## BaSrHf2O6 (space group P4/mmm)
DFT-PBEsol results
remark: without LO-TO splitting
maximum zone-center phonon frequency (no LO-TO splitting): 817 cm⁻¹

## ZrCoBi (space group F-43m), +1.5% axial strain along [110] at fixed cross-section
PET-OMAD-S (machine-learned potential) results
remark: without LO-TO splitting
maximum zone-center phonon frequency (no LO-TO splitting): 215 cm⁻¹

## β-HgS (space group F-43m)
PBEsol+U results
remark: without LO-TO splitting
maximum zone-center phonon frequency (no LO-TO splitting): 167 cm⁻¹
lab value: HgS (F-43m): highest zone-centre phonon = 177 cm⁻¹ (film, optical spectra)

## kalsilite (KAlSiO4) (space group P63), +2% (0001) biaxial strain, out-of-plane dimension fixed
DFT-PBEsol results
remark: without LO-TO splitting
maximum zone-center phonon frequency (no LO-TO splitting): 1091 cm⁻¹

## Co2RuSi (space group Fm-3m), lattice parameters set to Co2MnSi values
DFT (LDA) results
remark: without LO-TO splitting
maximum zone-center phonon frequency (no LO-TO splitting): 318 cm⁻¹

## rock-salt SnS (space group Fm-3m)
DFT-PBEsol results
remark: without LO-TO splitting
maximum zone-center phonon frequency (no LO-TO splitting): 42 cm⁻¹

## InBiPBr, 2D sheet, biaxial strain ε∥ = +1%
DFT-PBE results
remark: without LO-TO splitting
maximum zone-center phonon frequency (no LO-TO splitting): 247 cm⁻¹

## 1T-NiTe2 (space group P-3m1)
DFT (LDA) results
remark: without LO-TO splitting
maximum zone-center phonon frequency (no LO-TO splitting): 227 cm⁻¹

## Ga4NP3 (space group P-4m2), shear strain of +6.75% between the [100] and [001] directions
DFT-r2SCAN results
remark: without LO-TO splitting
maximum zone-center phonon frequency (no LO-TO splitting): 487 cm⁻¹

## Mg2AsI (space group R3m)
DFT (LDA) results
remark: without LO-TO splitting
maximum zone-center phonon frequency (no LO-TO splitting): 349 cm⁻¹

## Mg2HgIn2Sn (space group Pm)
MACE-MPA-0 (machine-learned potential) results
remark: without LO-TO splitting
maximum zone-center phonon frequency (no LO-TO splitting): 186 cm⁻¹

## cubic PrO2, external pressure of 12 GPa
DFT-PBEsol results
remark: without LO-TO splitting
maximum zone-center phonon frequency (no LO-TO splitting): 478 cm⁻¹

## NbRuIrCo (space group Pmmm)
MACE-MPA-0 (machine-learned potential) results
remark: without LO-TO splitting
maximum zone-center phonon frequency (no LO-TO splitting): 200 cm⁻¹

## GaSbAs2 (space group R3m), lattice parameters set to GaAlAs2 values
DFT-PBE results
remark: without LO-TO splitting
maximum zone-center phonon frequency (no LO-TO splitting): 199 cm⁻¹

## CdZn3S2Se2 (space group R3m), -1.2% biaxial strain in the (11-20) plane
DFT-PBEsol results
remark: without LO-TO splitting
maximum zone-center phonon frequency (no LO-TO splitting): 338 cm⁻¹

## cubic WO3, +1% equibiaxial strain in (110)
CHGNet 0.3.0 (machine-learned potential) results
remark: without LO-TO splitting
maximum zone-center phonon frequency (no LO-TO splitting): 533 cm⁻¹